## HfCo5NiGe6 (Cmm2, #35), external pressure of 10 GPa
DFT-r2SCAN results
net magnetization: 0.08 μB/atom

## CuCr2Se4 (Fd-3m), +1.6% uniaxial strain along [001], other dimensions held
DFT-PBE results
net magnetization: 0.74 μB/atom
experiment: unstrained CuCr2Se4 (Fd-3m): net moment 0.719 μB/atom (give or take 0.13, at 4.2 K, by magnetisation measurement)

## GeReS2Se2 (P3m1, #156), at the lattice parameters of PdReS2Se2
RPBE results
net magnetization: 0.13 μB/atom

## CaLuCrO4 (Cmcm, #63)
PBE+U results
net magnetization: 0.00 μB/atom